crystal; symmetry; case; observed; method; remark; result
Nb4S5Se3; P3m1; +2% biaxial strain in the (0001) plane; -; GFN1-xTB (tight binding); -; cell volume per atom 17.0 Å3/atom
In2SeS; Cm; -; -; HSE06@PBE; -; calculated electronic band gap 1.17 eV
TiSSe; P3m1; -; -; PBE+D3(BJ); -; enthalpy of formation -1.28 eV atom⁻¹
nitratine (NaNO3); R-3c; +1.5% (11-20) biaxial strain; unstrained NaNO3 (R-3c): volume 12.28 Å³/atom (diffraction); DFT-PBE; -; cell volume per atom 13.4 Å3/atom
ScNbSn4; I422; -0.75% (110) biaxial strain; -; DFT-PBEsol; -; cell volume per atom 22.7 Å3/atom
SnGe3Si2N8; Pm; -; -; DFT-PBE; -; calculated electronic band gap 2.09 eV
Ga8Te2Se5S; Pm; -; -; MACE-MPA-0+D3(BJ) (machine-learned potential); -; B0 34 GPa
cubic perovskite TlNiF3; Pm-3m; -; -; DFT-r2SCAN; -; calculated electronic band gap 2.62 eV
cubic perovskite SrNbO3; Pm-3m; +1% (001) biaxial strain; -; DFT-PBE; -; calculated electronic band gap 0.00 eV
LuAlSi2O7; C2/c; -; -; DFT-PBEsol; -; electron effective mass 0.43 m0
SbVSe4; P-6m2; -; -; DFT (LDA); doubtful: it includes the strain energy of another functional's geometry; enthalpy of formation -0.27 eV atom⁻¹
Pd2CuSn; P-6m2; -; -; optB88-vdW; doubtful: it includes the strain energy of another functional's geometry; enthalpy of formation -0.16 eV atom⁻¹
TaNbO4; Cmmm; at 4 GPa; -; DFT (LDA); -; DOS within ~0.2 eV of EF 0.471 states/eV per atom
rock-salt SnSe; -; -; volume 27.27 Å³/atom (diffraction); CHGNet 0.3.0 (machine-learned potential); -; cell volume per atom 27.8 Å3/atom
ZrTi2PdSi4; Pm; uniaxial strain ε = -1.5% along [010]; -; DFT-PBEsol; -; "strain energy Es 1.617 meV atom⁻¹; uniaxial tensile stress (negative in compression) -2.154 GPa"
SnTeO4; Cmmm; at 15 GPa; -; DFT-PBE; -; calculated electronic band gap 0.52 eV
YLuAl2O6; P-3m1; -; -; DFT-PBE; -; "lattice parameter a 3.419 angstrom; lattice parameter c 11.48 angstrom; calculated density 5.909 g/cm3; mean nearest-neighbour distance 1.939 angstrom"
Pb3ZrTi2O9; Cm; +1% (001) biaxial strain; -; PBEsol0; -; calculated electronic band gap 4.13 eV
Nb5P6; P63/mcm; -; -; MACE-MPA-0 (machine-learned potential); -; "polycrystalline shear modulus in the Voigt-Reuss-Hill approximation 74.55 GPa; isotropic Young's modulus in the Voigt–Reuss–Hill (VRH) scheme 185.1 GPa; stiffness matrix element C11 217.1 GPa; stiffness matrix element C12 62.46 GPa; stiffness matrix element C13 84.64 GPa; stiffness matrix element C33 177.7 GPa"
Y2Ni8GaAl; Cmmm; -; -; DFT-PBEsol; without LO-TO splitting; maximum zone-center phonon frequency (no LO-TO splitting) 413 1/cm
TiSiC2; P-4m2; -; -; DFT-PBE; -; electron effective mass 0.51 m0
CdZnSSe; P3m1; -; -; DFT-PBE; -; cell volume per atom 24.8 Å3/atom
KLuS2; R-3m; -; -; DFT-PBE; -; calculated lowest direct band-gap energy E_dir 3.177 eV
ScYAlN3; P3m1; -; -; DFT-PBEsol; without LO-TO splitting; maximum zone-center phonon frequency (no LO-TO splitting) 659 1/cm